First-principles data

Fe3Rh4Si [I4/mmm] by r2SCAN -> atomic volume 13.1 A^3/atom
Mn13Fe3 [Amm2] by MEAM (force field) -> atomic volume 12.4 A^3/atom
SrNiO3 [P63mc], -1.5% biaxial strain in the (11-20) plane by HSE06 -> atomic volume 11.8 A^3/atom
WCo2Al3 [P4/mmm] by PBEsol -> atomic volume 12.5 A^3/atom
ZrTa3Sn2 [Fmm2] by PBEsol -> atomic volume 19.8 A^3/atom
Cr2TiTe2Se2 [Cm], -1% uniaxial strain along [100] by PET-OMat-S (machine-learned potential) -> atomic volume 22.3 A^3/atom
Ti2V2C3 [R-3m] by HSE06 -> atomic volume 10.4 A^3/atom
Mo2V2C3 [R3m], at 12 GPa by PBEsol -> atomic volume 9.9 A^3/atom
Ta2Se3 [P21/m], -1.5% biaxial strain in the (001) plane by PBEsol -> atomic volume 19.0 A^3/atom
C18H12CuS12 [P-1], +1.5% biaxial strain in the (010) plane by r2SCAN+rVV10 -> atomic volume 12.6 A^3/atom; vs experiment: unstrained C18H12CuS12 (P-1): volume 12.90 Å³/atom (293 K, diffraction)
TaPt3 [Pm-3m], -1% biaxial strain in the (110) plane by PBEsol -> atomic volume 15.3 A^3/atom; vs experiment: unstrained TaPt3 (Pmmn): volume 15.39 Å³/atom (diffraction)
1T-NbS2 by GFN1-xTB (tight binding) -> atomic volume 15.3 A^3/atom
Ba2SnBi2 [Cmc2_1] by PET-OMat-S (machine-learned potential) -> atomic volume 41.8 A^3/atom
Ca3YPt4 [I4/mmm], +1.5% uniaxial strain along [001] by PET-OMAD-S (machine-learned potential) -> atomic volume 20.3 A^3/atom
SnSiC4As8 [P-43m] by PET-OMat-S (machine-learned potential) -> atomic volume 79.0 A^3/atom
TiZrO4 [C2/m], +3% uniaxial strain along [001] by PET-OMat-S (machine-learned potential) -> atomic volume 13.8 A^3/atom
V15Fe [Cmmm], at 4 GPa by PET-MAD-S 1.6 (machine-learned potential) -> atomic volume 12.8 A^3/atom
InBiS2 [R-3m], +0.8% biaxial strain in the (0001) plane by optPBE-vdW -> atomic volume 27.0 A^3/atom
Ti4CoAl3 [Cm], +0.5% biaxial strain in the (001) plane by PBEsol -> atomic volume 15.2 A^3/atom
C27H20OSe2 [P-1] by rVV10 -> atomic volume 10.5 A^3/atom; vs experiment: volume 11.08 Å³/atom (298 K, diffraction)
CaMgZn2Se4 [Amm2] by PBEsol -> atomic volume 27.4 A^3/atom
Sc2Mn4SiGeC2 [Amm2] by r2SCAN -> atomic volume 13.1 A^3/atom
CFN [Pmmn] by HSE06+D3 -> atomic volume 18.0 A^3/atom
Cu4P3S4 [P-1], -1.6% biaxial strain in the (001) plane by r2SCAN -> atomic volume 17.9 A^3/atom
TaRh [Pmma] by SevenNet-l3i5 (machine-learned potential) -> atomic volume 16.1 A^3/atom
Hf3TiS4Se4 [P-3m1] by r2SCAN+D3(BJ) -> atomic volume 22.9 A^3/atom
C4H12Br6O4Ta2 [P-1] by MACE-MPA-0+D3(BJ) (machine-learned potential) (remark: doubtful: it relaxed to a cell whose proportions differ from the given one's by over 8%) -> atomic volume 15.2 A^3/atom; vs experiment: volume 14.38 Å³/atom (100 K, diffraction)
CrV2MoO6 [R3], -1.6% biaxial strain in the (0001) plane by PBEsol -> atomic volume 9.4 A^3/atom
ZrVMo2N4 [P3m1] by r2SCAN -> atomic volume 10.2 A^3/atom
Nb3Au2 [I4/mmm], +1% biaxial strain in the (001) plane by r2SCAN -> atomic volume 17.9 A^3/atom; vs experiment: unstrained Nb3Au2 (I4/mmm): volume 17.34 Å³/atom (diffraction)
Tl2MnGeTe4 [I-42m] by r2SCAN -> atomic volume 32.2 A^3/atom; vs experiment: volume 30.70 Å³/atom (175 K, diffraction)
Cs4Au2PBi [Amm2] by HSE06 -> atomic volume 40.6 A^3/atom